Simulation summary

compound & symmetry & case & measured & method & remark & result \\
\hline
BaSrZn2Ge2 & P-6m2 & neutral Ge interstitial, 24-atom cell & - & optB88-vdW & - & average DOS within approximately ±0.4 eV of the Fermi level 0.367 states/eV per atom \\
sylvanite (AgAuTe$_4$) & - & point defect Sb$_{Ag}$, 1-in-4 replacement & - & DFT (PBEsol) & - & length of lattice vector a 8.920 Å; b lattice parameter 4.172 Å; cell length c 10.33 Å; average bond length at the dopant site (6 nearest neighbors) 2.991 Å; relative change in volume per atom -2.888 % \\
Fe & Fm-3m & (111) surface, 17.7 Å film & Fe (Im-3m): work function 4.81 eV ((111) face) & DFT (PBE) & doubtful & workfunction 5.16 eV \\
hexagonal PtSTe & P6$_3$mc & nanosheet, 1-layer & - & PBE+D3(BJ) & - & average DOS within approximately ±0.2 eV of the Fermi level 1.179 states/eV per atom \\
orthorhombic Cu$_3$Co(001) surface & Cmcm & 5.3 Å thin film & - & DFT (PBE) & doubtful: it includes the strain energy of another functional's geometry & surface energy γ 2.04 J/m² \\
hexagonal barium disilicide(11-20) surface & P6/mmm & 8.1 Å thin film & - & DFT-LDA & - & average DOS within approximately ±0.2 eV of the Fermi level 0.300 states/eV per atom \\
monoclinic ordered Hf$_{0.5}$Zr$_{0.5}$Se$_{0.5}$S$_{2.5}$ & Pm & nanosheet, 2-layer slab & - & r2SCAN+rVV10 & - & computed E$_g$ 0.93 eV \\
InGa2P3 & P21 & neutral P vacancy (site 3 of 3), 24-atom cell & - & vdW-DF-cx & - & computed HOMO-LUMO gap 0.000 eV \\